PbAs2O6 (P-31m) by MACE-MPA-0 (machine-learned potential) => formation energy -1.45 eV/atom
CaZn2Si2 (Imm2) by LDA (remark: doubtful: it includes the strain energy of another functional's geometry) => formation energy -0.26 eV/atom
Pb2ZrTiO6 (Imm2) by LDA => formation energy -2.66 eV/atom
Mn4Co3IrSi4 (Pm) by PET-OMat-S (machine-learned potential) => formation energy -0.48 eV/atom
Mo4SSeTe6 (Pm) by vdW-DF-cx (remark: doubtful: it includes the strain energy of another functional's geometry) => formation energy -0.37 eV/atom
NaSbO2 (C2/c) by PBE => formation energy -1.52 eV/atom
AlGa7P7Sb (Cm) by PBE+D3(BJ) => formation energy -0.34 eV/atom
Ta4Nb2N3 (Cm) by PBE (remark: doubtful: it includes the strain energy of another functional's geometry) => formation energy -1.04 eV/atom
B6P (R-3m) by PBEsol+D3(BJ) => formation energy -0.29 eV/atom; vs measured: formation enthalpy -129.7 kJ/mol (298 K, from white phosphorus; uncertainty up to 25 kcal/mol; assumed Debye temperature used, vapour equilibrium)
PbSnTe2 (P4/mmm) by LAK (remark: doubtful: it includes the strain energy of another functional's geometry) => formation energy -0.30 eV/atom
ZrSn2Se5S, nanosheet by rSCAN (remark: doubtful: it includes the strain energy of another functional's geometry) => formation energy -0.79 eV/atom
TiSnSi2O8 (Pm) by PBE => formation energy -2.33 eV/atom
V2MnCo (P4/mmm) by PBEsol => formation energy -0.20 eV/atom
MnP-type IrSi (Pnma) by PBE (remark: doubtful: it includes the strain energy of another functional's geometry) => formation energy -0.67 eV/atom; vs measured: formation enthalpy -127.6 kJ/mol (powder, high-temperature mixing calorimetry)
Y2O3 (R-3c) by PBE (remark: doubtful: it includes the strain energy of another functional's geometry) => formation energy -3.52 eV/atom; vs measured: Y2O3 (cubic, Ia-3): formation enthalpy -1905 kJ/mol (thermochemical tables)
CoCu3 (Pm-3m) by PBEsol => formation energy 0.18 eV/atom